Crystal; Symmetry; Theory; Volume [Å³/atom]; experiment
monoclinic HfSnSO₃; Cm, No. 8; DFT (r2SCAN); 14.4; -
rhombohedral Ge₂Si₃C₃Sn₂; R3m, No. 160; DFT-PBE; 17.2; -
Pt2Mo-type VNi₂; -; DFT-PBEsol; 11.0; volume = 11.57 Å³/atom (diffraction)
monoclinic Sb₈Te₃Se₂S₇; Pm, No. 6; PET-MAD-S 1.6+D3(BJ) (machine-learned potential); 27.7; -
tetragonal PtNiAl₂; P4/mmm, No. 123; DFT-PBEsol; 13.0; -
BN; P-6m2; rev-vdW-DF2; 8.8; BN (F-43m): volume = 5.91 Å³/atom (diffraction)
monoclinic SnGeO₄; Pc, No. 7; r²SCAN+D3(BJ)-ATM; 15.7; -
monoclinic Bi₂Sb₄Te₉; C2/m, No. 12; PBE+D3(BJ); 32.2; -
monoclinic TiSnSe₄; P2/m, No. 10; PBE+D3(BJ); 23.3; -
trigonal Hf₃Mo₂WN₆; P3, No. 143; DFT-PBEsol; 11.4; -
tetragonal Mg₄SnSi; P4/mmm, No. 123; optB88-vdW; 24.0; -
orthorhombic Hf₃Ge₄Si₂; C222, No. 21; DFT-PBEsol; 16.8; -